| formula | symmetry | system | measured | method | result |
|---|---|---|---|---|---|
| Li1 Pt2 Ru1 | P4/mmm | - | - | optPBE-vdW | density of states within about 0.2 eV of the Fermi level 1.053 states/eV per atom; mean Fermi velocity 3.427 10⁵ m/s |
| In1 Zn2 | I4/mmm | - | - | AM05 | density of states within about 0.2 eV of the Fermi level 0.278 states/eV per atom |
| ThCr2Si2-type SrCo2Si2 | - | +1% biaxial strain in (001), no Poisson relaxation | - | GGA-PBEsol | density of states within about 0.2 eV of the Fermi level 0.522 states/eV per atom; energy relative to the unstrained cell 2.909 meV/atom; mean in-plane stress, positive in tension 2.660 GPa |
| Cu3 Ge1 Mg3 | R-3m | - | - | HSE | density of states within about 0.2 eV of the Fermi level 0.276 states/eV per atom |
| In1 Pd7 | I4/mmm | uniaxial ε_[100] = +3%, ε⊥ = 0 | - | DFT-LDA | density of states within about 0.2 eV of the Fermi level 1.357 states/eV per atom |
| Y2Ni2Te | P-6m2 | - | - | revTPSS | density of states within about 0.2 eV of the Fermi level 1.186 states/eV per atom |
| C1 Hf3 N3 Zr1 | Amm2 | - | - | r²SCAN | density of states within about 0.2 eV of the Fermi level 0.254 states/eV per atom |
| W2AuPd3 | Pmm2 | - | - | GGA-PBEsol | density of states within about 0.2 eV of the Fermi level 0.515 states/eV per atom; shear modulus (Hill average) 113.8 GPa; Young's modulus (Hill average) 298.6 GPa; Poisson's ratio (Hill average) 0.312; longitudinal speed of sound in a polycrystal 5.046 km/s; transverse speed of sound in a polycrystal 2.640 km/s |
| B1 In1 Sb2 | P-4m2 | - | - | r²SCAN | density of states within about 0.2 eV of the Fermi level 0.078 states/eV per atom |
| L12 MnNi3 | Pm-3m | +2% uniaxial strain along [110], other dimensions held | unstrained MnNi3 (Pm-3m): ordered moment 3.5 μB (for Mn, neutron diffraction) | optB88-vdW | density of states within about 0.2 eV of the Fermi level 1.074 states/eV per atom; mean Fermi velocity 2.479 10⁵ m/s; spin polarisation near the Fermi level 1.75 %; largest spin moment on one atom 3.220 μB; energy relative to the unstrained cell 4.123 meV/atom; uniaxial stress, positive in tension 5.730 GPa |
| B2 Ni1 Pd1 | Pmn2_1 | - | - | optB86b-vdW | density of states within about 0.2 eV of the Fermi level 0.398 states/eV per atom |
| Ba1 O6 Ru2 | P-31m | keeping the CaRu2O6 lattice | - | r²SCAN | density of states within about 0.2 eV of the Fermi level 0.538 states/eV per atom |